DFT results

rev-vdW-DF2 predicts that strontium titanium oxide (space group No. 160) (+0.75% biaxial strain in the (11-20) plane) has a V/N of 12.3 Å3/atom. In experiments on unstrained SrTiO3 (Pm-3m), the volume is 11.91 Å³/atom (diffraction).

LDA predicts that HfZrGe2O8 (space group I-4m2) has an electron effective mass m* of 0.49 mₑ.

rev-vdW-DF2 predicts that ordered GeS0.5Se0.25Te0.25 (space group No. 6) has a unit-cell parameter a of 4.460 Å, a b-axis length of 3.874 Å, a cell parameter along the c axis of 10.94 Å, a volumetric mass density of 4.928 g/cc, a ⟨dNN⟩ of 2.510 Å and an angle β between the conventional lattice vectors a and c of 90.65 °.

SevenNet-l3i5 (machine-learned potential) predicts that zinc-blende ZnTe (-2% biaxial strain in the (110) plane) has a strain energy of 6.354 meV atom⁻¹ and a ⟨σ∥⟩ (tension positive) of -1.742 GPa.

r2SCAN predicts that ordered Hf0.2Zr0.8O2 (space group No. 166) (at 10 GPa) has a unit-cell parameter a of 3.552 Å, a cell parameter along the c axis of 43.50 Å, a volumetric mass density of 7.373 g/cc, a ⟨dNN⟩ of 2.172 Å, a shortest Zr–neighbor distance in the first coordination shell of 2.176 Å and a maximum distance from Zr to its first-shell neighbors of 2.181 Å.

vdW-DF-cx predicts that Cs2PbSnCl6 (space group No. 123) (+2.25% shear strain between [110] and [001]) (remark: doubtful: the result may have an error that comes from the set-up or the analysis) has an electron effective mass m* of 0.26 mₑ.

r2SCAN gives Cd3MgZn2O6 (space group No. 157) (remark: without LO-TO splitting) an ω_max(Γ) of 558 cm⁻¹.

PBE gives Ti6NbN7 (space group No. 166) (at 6 GPa) a V/N of 9.6 Å3/atom.

PBEsol predicts that tripotassium arsenide (space group No. 225) has a volumetric mass density of 2.478 g/cc, a ⟨dNN⟩ of 3.471 Å, a unit-cell parameter a of 8.017 Å and an average nearest-neighbor distance at the 8-coordinate As site of 3.471 Å. Measurements on K3As (hexagonal, P63/mmc) find a density of 2.14 g/cm³ (calculated from crystal structure).

SevenNet-0 (machine-learned potential) gives ordered PbZr0.5Ti0.5O3 (space group No. 25) (remark: without LO-TO splitting) an ω_max(Γ) of 714 cm⁻¹.

PBE gives BaFeO3 (space group No. 221) (+0.75% shear strain between [001] and [110]) a net magnetic moment μ of 0.72 μB/atom. Experiment gives unstrained BaFeO3 (cubic perovskite, Pm-3m) a saturation moment per atom of 0.7 μB (powder, in a saturating field, magnetisation).

MACE-MPA-0+D3(BJ) (machine-learned potential) gives potassium hexabromoselenate(IV) (space group No. 225) (-1% uniaxial strain along [111]) a strain energy of 0.278 meV atom⁻¹ and a longitudinal stress in uniaxial tension (+) or compression (−) of -0.280 GPa.